First-principles data

compound  space group  system  method  mean atomic volume [Å³/atom]  expt.
monoclinic ordered Ga0.8Al0.2P  Cm, monoclinic  (001) in-plane biaxial strain of +2%  GFN1-xTB (tight binding)  22.8  -
orthorhombic Zr2Pb2N3F3  Pmmm, orthorhombic  -  SevenNet-l3i5 (machine-learned potential)  15.3  -
orthorhombic calcium lead zirconium oxide CaPb2Zr3O9  Amm2, orthorhombic  uniaxial [010] strain of -1%  MACE-MPA-0 (machine-learned potential)  15.1  -
La2NiSiS6  P4/mmm  -  GGA-PBEsol  18.5  -
2H-tungsten disulphide  -  -  r2SCAN+rVV10  18.1  volume = 17.68 Å³/atom (diffraction)
cubic TiHfSnPbO6  F-43m, cubic  -  SevenNet-0 (machine-learned potential)  13.3  -
ZrSe3  P21/m  -1% uniaxial strain along [010]  r2SCAN+D3(BJ)  23.8  unstrained ZrSe3 (P21/m): volume = 23.89 Å³/atom (diffraction)
Bi2Se3  Pnma  at 3 GPa  PET-OMAD-S (machine-learned potential)  25.6  Bi2Se3 (Pnma) at ambient pressure: volume = 28.11 Å³/atom (diffraction)
orthorhombic PbSi2CGe2  Imm2, orthorhombic  -  GGA-PBE  22.2  -
Pr4V7Sn2Ge4  C2/m  -  GGA-PBE  21.1  -
monoclinic yttrium indium nitride Y5InN6  C2/m, monoclinic  -  PET-OMat-S (machine-learned potential)  14.5  -
ThCoGa4  Cmcm  -  r2SCAN+SOC  17.6  -
rhombohedral SnPbSTe  R3m, rhombohedral  (0001) in-plane biaxial strain of -1.5%  DFT-LDA  26.9  -
monoclinic ordered Hf0.5Zr0.5O2  Pc, monoclinic  (010) in-plane biaxial strain of +1%  SevenNet-l3i5 (machine-learned potential)  12.1  -
tetragonal RuNiAl2 intermetallic  P4/mmm, tetragonal  -  PET-OMat-S (machine-learned potential)  12.9  -
orthorhombic Re2FeCu intermetallic  Pmm2, orthorhombic  -  GGA-PBE  13.4  -
cubic perovskite barium metagermanate  Pm-3m, cubic  input structure in space group C2/m  GGA-PBEsol  11.9  -
orthorhombic gallium aluminum nitride Ga2AlN3  Imm2, orthorhombic  -  DFT-LDA  10.8  -
natisite-type lithium titanosilicate  -  (001) in-plane biaxial strain of +0.75%  GGA-PBE  10.6  -
cubic Pd2AuHg intermetallic  Fm-3m, cubic  -  PET-MAD-S 1.6 (machine-learned potential)  17.0  -
orthorhombic potassium bismuth tin oxide KBiSn2O6  Amm2, orthorhombic  uniaxial [010] strain of -1%  GGA-PBE  14.2  -
trigonal LiAg2Cl2Br  P3m1, trigonal  (0001) in-plane biaxial strain of -1.5%  GGA-PBE  21.6  -
hexagonal titanium tungsten nitride TiWN2  P-6m2, hexagonal  -  GGA-PBEsol  9.8  -
Ta  Im-3m  -  GGA-PBEsol  17.6  volume = 18.06 Å³/atom (diffraction)